Calculated properties

Formula, Space group, System, Functional, Remark, Result, expt.
Cd2WNbN4, P-6m2, -, OFR2, -, reflectance (589 nm) 34.12 %; index of refraction at 589 nm 3.370; extinction coefficient k at 589 nm 1.168; index of refraction at 193 nm 2.345; extinction coefficient k at 193 nm 2.466, -
calcium indium aluminum selenide CaInAlSe4, I-4, "+2% equibiaxial strain in (100), other strain components zero", GLLB-SC, -, conduction-band effective mass 0.36 m₀, -
GaAs5Se6Te3, P3m1, "+3% equibiaxial strain in (0001), other strain components zero", evGW0@r²SCAN, -, calculated minimum vertical band gap 0.699 eV, -
strontium calcium zirconium oxide SrCaZr3O8, Cm, -, DFT (PBEsol), doubtful, m_h* (harmonic average over directions) 2.068 m₀, -
La4GeTeSe2, I4/mmm, cell parameters taken from La4SnTeSe2, HSE06 hybrid DFT, -, calculated E_gap 0.00 eV, -
tungsten nitride W2N3, P6_3/mmc, pressure: 3 GPa, r²SCAN+D3(BJ)-ATM+SOC, -, calculated E_gap 0.00 eV, -
C28H20N2O2S2, P2_1/c, pressure: 2 GPa, r²SCAN+D3(BJ), -, lattice constant a 5.333 Å; b-axis lattice constant 11.03 Å; lattice parameter c 16.48 Å; ρ_calc 1.680 g/cm3; mean nearest-neighbour distance 1.171 Å; distance from carbon to the closest atom in its first coordination shell 1.076 Å, "C28H20N2O2S2 (P21/c): a = 5.572 Å (single crystal, 123 K, single-crystal X-ray diffraction, on the paper's own axes)"
CaGa2Sb, P4/mmm, -, rev-vdW-DF2, -, average DOS within approximately ±0.2 eV of the Fermi level 0.414 states/eV per atom, -
NaMg2AlSeS3, Cm, under biaxial strain of +1% in the (010) plane, DFT (PBEsol), -, strain energy 0.556 meV atom⁻¹; direction-averaged in-plane stress σ_ip (positive for tension) 0.447 GPa, -
vanadium molybdenum oxide V2MoO8, Cmm2, -, GW (G0W0 from PBE), -, calculated E_gap 2.06 eV, -
B5Al3PSb7, Pmm2, -2.4% uniaxial strain along [100], HSE06 hybrid DFT, -, average DOS within approximately ±0.4 eV of the Fermi level 0.048 states/eV per atom, -
NbSn2Se2S4, C2/m, under biaxial strain of +0.75% in the (001) plane, r²SCAN+D3(BJ)-ATM, -, volume per atom 23.9 A^3/atom, -
Ti3Te4, R-3, -2% biaxial strain in the (0001) plane, r2SCAN meta-GGA, -, lattice constant a 10.55 Å; lattice parameter c 12.31 Å; ρ_calc 5.484 g/cm3; mean nearest-neighbour distance 2.709 Å; distance from tellurium to the closest atom in its first coordination shell 2.706 Å; longest Te–X distance (X = first-shell neighbor) 2.888 Å, -
V-Pd compound VPd3, Pm-3m, uniaxial strain ε = +4.5% along [001], MEAM (force field), -, volume per atom 14.6 A^3/atom, unstrained VPd3 (I4/mmm): volume = 14.34 Å³/atom (diffraction)
Mg2Mn2RuAu, P6222, -, DFT (PBE), -, volume per atom 18.0 A^3/atom, -
CH3Cl3Sn, Pnma, at 4 GPa, DSH, -, calculated E_gap 6.37 eV, -
Cu-Al compound Cu7Al, Fm-3m, -, HSE06 hybrid DFT, -, formation enthalpy -0.10 eV atom⁻¹, -
NiAs-type ScTe, P6_3/mmc, "-1.5% equibiaxial strain in (10-10), other strain components zero", r2SCAN meta-GGA, doubtful, average electron speed at the Fermi level 3.056 10⁵ m/s, -
PdSBr, C2/m, -, LAK, doubtful: it includes the strain energy of another functional's geometry, formation enthalpy -0.53 eV atom⁻¹, -
Na3Ag3Bi2, R-3m, -, GW (G0W0 from r²SCAN), -, calculated minimum vertical band gap 0.721 eV; median photon energy hν for optical transitions 2.036 eV, -
Al-Mo compound AlMo, C2/m, -, DFT (PBEsol), -, average DOS within approximately ±0.2 eV of the Fermi level 0.621 states/eV per atom; polycrystalline shear modulus in the Voigt-Reuss-Hill approximation 75.79 GPa; aggregate Young's modulus Y (VRH) 199.5 GPa; Poisson's ratio (Voigt–Reuss–Hill average) 0.316; isotropic aggregate V_P 6.440 km s⁻¹; aggregate shear-wave velocity V_S 3.340 km s⁻¹, -
strontium tin sulfide Sr2SnS3, C2/c, -, SevenNet-l3i5 (machine-learned potential), -, bulk modulus K 49 GPa, -
Ta-Rh compound TaRh2, Immm, cell parameters taken from TaPt2, BEEF-vdW, -, average DOS within approximately ±0.2 eV of the Fermi level 1.194 states/eV per atom; average electron speed at the Fermi level 2.935 10⁵ m/s, -
rhombohedral LaAlO3, -, -, TASK, -, onset of the high-absorption region (α ≥ 10/μm) 5.918 eV; reflectance (589 nm) 10.74 %; index of refraction at 589 nm 1.975; extinction coefficient k at 589 nm 0.000; index of refraction at 193 nm 2.547; extinction coefficient k at 193 nm 0.416, "refractive index = 2 (at 1240 nm, spectroscopic ellipsometry)"